Calculated properties

At the DFT-LDA level, an atomically thin sheet of 3R-MoS2 (2 layers thick) (remark: doubtful) shows an ionisation energy of 5.50 eV. Experimentally, MoS2 (2H monolayer, P63/mmc) has an ionisation energy of 6.02 eV (monolayer, UPS).

According to GGA-PBEsol, the (001) facet of hydrophilite (CaCl2) (6.2 Å thin film) has an ionisation energy of 6.52 eV.

According to GGA-PBEsol, the orthorhombic Si2CN4(100) surface (Aea2, #41) (8.3 Å thin film) has an ionisation energy of 6.57 eV.

According to HSE, an atomically thin sheet of 1T-SnSe2 (3 layers thick) has an ionisation energy of 6.41 eV.

At the GGA-PBE level, the orthorhombic ZrSe2(100) surface (Pca21, #29) (6.7 Å thin film) shows an ionisation energy of 4.11 eV. In the lab, ZrSe2 (P-3m1) shows an ionisation energy of 6.12 eV (single crystal, (001) face, photoemission).

At the HSE06@PBE level, the (11-20) surface of Zn2SSe (P3m1) (5.9 Å film) shows an ionisation energy of 6.80 eV.

According to HSE06@PBE, an atomically thin sheet of monoclinic ordered GeS0.5Se0.5 (P21/m, #11) (number of layers: 1) has an ionisation energy of 4.82 eV. Experiment gives GeS0.5Se0.5 (alloy, Pnma) an ionisation energy of 5.6 eV (XPS).

At the rev-vdW-DF2 level, a sheet of alpha-MoO3 (Pnma) (2 layers) shows an ionisation energy of 8.67 eV. Experimentally, MoO3 (Pnma) has an ionisation energy of 9.5 eV.

At the revTPSS level, the (110) surface of zinc-blende SiGe (F-43m) (9.8 Å film, hydrogen-capped) shows an ionisation energy of 4.58 eV.

At the HSE06@PBE level, an atomically thin sheet of tungstenite (WS2) (P63/mmc, #194) (2 layers thick) shows an ionisation energy of 5.57 eV. When WS2 (R3m) is measured, the ionisation energy is 5.74 eV (film, 1 layer).

According to PBE0@PBE, the ferroelectric LiTaO3(11-20) surface (R3c, #161) (5.1 Å thin film) has an ionisation energy of 7.90 eV.

According to HSEsol, the monoclinic TaVO5(010) surface (P21/m, #11) (7.5 Å thin film) has an ionisation energy of 7.77 eV.

At the GGA-PBEsol level, the monoclinic K2BiSbTe4(010) surface (C2/m, #12) (11.2 Å thin film) shows an ionisation energy of 4.37 eV.

According to GGA-PBE, an atomically thin sheet of GeS has an ionisation energy of 5.12 eV.

At the PBE0@PBE level, the monoclinic ordered Sn0.25Si0.75(110) surface (C2/m, #12) (H-terminated 7.7 Å slab) shows an ionisation energy of 5.65 eV.

According to r²SCAN, a sheet of GeBrI (P3m1) (1 layer) (remark: doubtful) has an ionisation energy of 6.20 eV.